Simulation summary

According to rev-vdW-DF2, B1 Se1 (P6_3/mmc) has a cell volume per atom of 13 Å³/atom.

At the PET-OMAD-S (machine-learned potential) level, Ge1 Si1 Te2 Y4 (P2/m) shows a cell volume per atom of 26 Å³/atom.

According to MS-B86bl, Ga1 In3 Sb4 (P4/mmm) has a cell volume per atom of 27 Å³/atom.

At the DFT-LDA level, As1 Rh1 (P6_3/mmc) shows a cell volume per atom of 16 Å³/atom. In the lab, As1 Rh1 (Pnma) shows a volume of 15.09 Å³/atom (diffraction).